Simulation summary

| Formula | Symmetry | Case | Functional | Remark | Theoretical band gap [eV] | experimental value |
|---|---|---|---|---|---|---|
| MgBaAsH (100) surface | #129 | 11.0 Å slab | r2SCAN | - | 1.72 | - |
| Ta2WMo | P4/mmm | - | r2SCAN | - | 0.00 | - |
| Cd$_2$KRbAs$_2$ (11$\bar{2}$0) surface | #164 | 9.0 Å slab | r2SCAN | - | 1.04 | - |
| AlCoHf (10$\bar{1}$0) surface | #189 | 11.8 Å slab | PBEsol | - | 0.00 | - |
| InCuAgHf | - | (110)-oriented film, approximately 14 Å thick, with Au on the outermost Ag sites | LDA | - | 0.00 | - |
| Sn$_4$AgRh$_2$ (10$\bar{1}$1) surface | #166 | 10.9 Å slab | HSE06 | - | 0.00 | - |
| Cd$_4$SiGe$_3$P$_4$As$_4$ | #1 | - | PBE0 | - | 1.97 | - |
| HfSSe | #8 | two-dimensional (2D) nanosheet, 1-layer-thick film | HSE06+D3 | - | 1.54 | - |
| Zn$_2$Cu$_4$Y$_3$ (110) surface | #12 | 15.5 Å slab | HISS | - | 0.00 | - |
| Zn$_4$CdO$_5$ (100) surface | #82 | 11.0 Å slab | HSE06 | - | 2.15 | - |
| IrSr$_2$ | - | (110)-oriented film, thickness ≈ 8 Å | HSE06 | - | 0.00 | - |
| CoLaBC | #9 | - | HSE06 | - | 0.00 | - |
| CsBiSTe | R3m | (11-20) surface, 13.0 Å film | HSE06 | - | 2.34 | - |
| HfCu$_2$Se$_3$ | #11 | - | B1WC | - | 1.32 | - |
| Cd$_2$MgSSe$_2$ (010) surface | #36 | 3.6 Å slab | HSE06 | - | 3.22 | - |
| RuSmGe (100) surface | #129 | 8.5 Å slab | PBEsol | - | 0.00 | - |
| CaCoMnGe2 | I-4m2 | (100) surface, 7.9 Å film | HSEsol | - | 0.00 | - |
| Ru3Ge | P63/mmc | - | HSE06 | - | 0.00 | - |
| WTa$_4$C$_5$ (100) surface | #12 | 4.5 Å slab | PBEsol | - | 0.00 | - |
| Pd$_2$Nb$_3$ | #139 | - | HISS | - | 0.00 | - |
| AgCu$_2$Au$_9$ | #65 | - | HISS | - | 0.00 | - |
| Ag$_2$LaSi$_2$ (100) surface | #139 | 8.5 Å slab | PBEsol | - | 0.00 | - |
| YBO$_2$Se (100) surface | #36 | 11.2 Å slab | PBEsol | - | 2.67 | bulk YBO2Se (Cmc21): band gap 3.45 eV (optical) |
| Be2SnGeP4 | I-4 | (100) surface, 10.5 Å film | HSE06 | doubtful: the cells may differ in a second way, such as a distortion that only some of them made, so their differences needn't come from the stated change | 1.34 | - |
| Ag$_2$MgGeS$_4$ | #82 | - | HSE06 | - | 2.45 | - |
| HfZrS2Se2 | P21/m | sheet, 2 layers | HSE06+D3 | doubtful: the k-points may have missed a band edge, or a crossing of bands | 1.44 | - |
| MoZrS$_2$Te$_2$ | #8 | two-dimensional (2D) nanosheet, N = 2 layers | HSE06+D3(BJ) | - | 0.00 | - |
| MgPt5Pd2 | I4/mmm | (100) surface, 9.7 Å film | HSE06 | - | 0.00 | - |
| BiCuCa | #129 | - | r2SCAN | - | 0.00 | - |
| orthorhombic MnBiO$_3$ (001) surface | - | 8.1 Å slab | HSE06 | doubtful | 1.44 | bulk MnBiO3 (monoclinic distorted perovskite, C2/c): band gap 0.9 eV (powder, soft X-ray emission and absorption) |
| SnPbO$_3$ (110) surface | #12 | 12.7 Å slab | HSE06 | - | 3.14 | bulk SnPbO3 (Fd-3m): band gap 2.8 eV (powder, UV-vis diffuse reflectance) |
| UNa$_4$O$_5$ (001) surface | #87 | 6.9 Å slab | HISS+SOC | - | 4.07 | - |